Computed values

## K2BiNbO6 (Fm-3m, No. 225)
r2SCAN results
calculated E_g: 0.97 eV

## Sr2PbHfSi2O10 (P-1, No. 2)
r2SCAN results
calculated E_g: 3.02 eV

## Be4Sb2Te3 (I41/amd, No. 141)
HSE06 results
calculated E_g: 1.48 eV

## calcium selenogallate (C2/m, No. 12)
G0W0 with spin-orbit coupling results
calculated E_g: 2.67 eV

## NbSi (Cmcm, No. 63)
r2SCAN results
calculated E_g: 0.00 eV

## K2MgGeS4 (Fddd, No. 70)
HSE06 results
calculated E_g: 3.97 eV

## La2Y2O4TeF2 (I4/mmm, No. 139)
r2SCAN results
calculated E_g: 2.29 eV

## Sc4MgAs4Te (P4/nmm, No. 129)
HSE06 results
calculated E_g: 0.00 eV

## 27R-carborundum (R3m, No. 160)
DD-r²SCANH results
calculated E_g: 3.28 eV
observed: SiC (α (hexagonal), P63mc): band gap = 2.9 eV

## CsSc6Sb2Te7 (P-31m, No. 162)
r²SCAN+rVV10 results
calculated E_g: 0.00 eV

## AgMgCl3 (R-3, No. 148)
HSE06 results
calculated E_g: 4.61 eV

## hexagonal zinc(II) sulfide
HSE06+D3 results
calculated E_g: 3.53 eV
observed: band gap = 3.91 eV (2H, 2 K, gap at Gamma)

## Li2MgO2 (P-3m1, No. 164)
an optimally tuned hybrid results
calculated E_g: 8.50 eV

## InVO4 (Cmcm)
G0W0 with spin-orbit coupling results
calculated E_g: 5.35 eV

## Li4GaAl3O8 (C2, No. 5)
an optimally tuned hybrid with spin-orbit coupling results
calculated E_g: 7.89 eV

## Li5InAs2Te (I-4m2, No. 119)
HSE06 results
calculated E_g: 1.64 eV

## Zr2SnO5 (P21/c)
HSE06 results
calculated E_g: 3.14 eV

## NdHfGeTaO8 (C2, No. 5)
HSE06 results
remark: 4f levels left out
calculated E_g: 5.51 eV

## AsS2 (C2221)
G0W0 with spin-orbit coupling results
calculated E_g: 3.00 eV

## Ag2Al2TeS3 (C2)
DD-r²SCANH with spin-orbit coupling results
calculated E_g: 3.02 eV

## Ba3Sn(PF6)8 (Cm, No. 8)
HSE06+D3 results
calculated E_g: 7.21 eV

## In4AlN5 (P21)
r2SCAN results
calculated E_g: 0.82 eV

## Ti2Ta2Re2AgIn (Pmma, No. 51)
r2SCAN results
calculated E_g: 0.00 eV

## Mg6Ti9N16 (P2/m, No. 10)
HSE06 results
calculated E_g: 0.99 eV

## Cs2BeAlTiO4(AsO4) (Pc, No. 7)
HSE06 results
calculated E_g: 5.25 eV

## Hg2Al2S5 (C2)
HSE06 results
calculated E_g: 2.72 eV

## AcSBr (R-3m, No. 166)
r2SCAN results
calculated E_g: 3.66 eV

## defect chalcopyrite magnesium gallium selenide
r2SCAN results
calculated E_g: 2.45 eV
observed: band gap = 2.96 eV (defect chalcopyrite-like, tetragonal, powder, 300 K, UV-Vis-NIR diffuse reflectance)

## Ba5BeB2N6 (I4/mmm, No. 139), start: r²SCAN
GW (G0W0@r²SCAN) results
calculated E_g: 2.56 eV

## W7S30 (P1)
HSE06+D3 results
calculated E_g: 2.55 eV

## Li2Mg2Hg3Al2S9 (P1, No. 1)
HSE06 results
calculated E_g: 2.96 eV

## HgInGaSe2S2 (C2, No. 5), start: r²SCAN
GW (G0W0@r²SCAN) results
calculated E_g: 2.12 eV